Calculations on ScSnSe2I (space group I-4m2) with HSEsol yield a theoretical smallest direct gap of 0.862 eV.
With GGA-PBEsol, we obtain for NbWAsP3 (space group Cm) a shortest distance from W to its first shell of neighbours of 2.474 Å and a longest distance from W to its first shell of neighbours of 2.680 Å.
With GGA-PBE, we obtain for Nb2O5 (space group Pmmn) a volume of 14.5 Å³/atom. Experiment gives Nb2O5 (C2/c) a volume of 11.91 Å³/atom (diffraction).
Calculations on a sheet of Ga3Te2Se (+4.5% biaxial strain in its plane) with PET-OMAD-S+D3(BJ) (machine-learned potential) yield an energy relative to the unstrained cell of 24.50 meV/atom and a mean in-plane stress, positive in tension of 2.143 N/m.
Calculations on HgCuAs (space group P4/nmm) (under an applied pressure of 1.5 GPa) with GGA-PBE yield a change in volume of -2.256 %.
Calculations on Ti2AgIn (space group P4mm) with GGA-PBEsol yield a volume of 17.6 Å³/atom.
Calculations on In4P2AsSb (space group Cm) with GGA-PBEsol yield a volume of 28.2 Å³/atom.
With WC, we obtain for RuCoSi4 (space group R-3m) a density of states within about 0.2 eV of the Fermi level of 0.345 states/eV per atom.
Calculations on HfZrGe4Si2O16 (space group C2/m) (biaxially strained by -1.5% in the (001) plane) with HSE06@PBE yield a theoretical smallest direct gap of 3.773 eV.
With GGA-PBE, we obtain for Na2CrFeF6 (space group C2/m) (-1% biaxial strain in the (001) plane) a longest distance from F to its first shell of neighbours of 2.338 Å and a strain normal to the (001) plane of 0.707 %.
With PET-OMAD-S (machine-learned potential), we obtain for 2H-InAs a volume of 28.3 Å³/atom. As measured, InAs (F-43m) has a volume of 27.79 Å³/atom (diffraction).
With GGA-PBEsol, we obtain for TaNbO5 (space group I4mm) (under an applied pressure of 4 GPa) a change in volume of -2.613 %.
Calculations on monoclinic HfO2 (biaxially strained by -1.5% in the (100) plane) with LDA (VWN) yield an electron effective mass of 1.51 m_e.
Calculations on ScInAl2As4 (space group P3m1) (+1.5% biaxial strain in the (0001) plane) with LDA yield an electron effective mass of 0.79 m_e.
With GGA-PBEsol, we obtain for TaSbO5 (space group I4mm) a lattice constant a of 5.283 Å, a lattice constant c of 9.235 Å, a density of 4.930 g/cm³ and a mean distance to the nearest neighbour of 1.894 Å.
Calculations on ScIn2GaO6 (space group R3) (-2% uniaxial strain along [1-100]) with SevenNet-l3i5+D3(BJ) (machine-learned potential) yield a volume of 11.8 Å³/atom.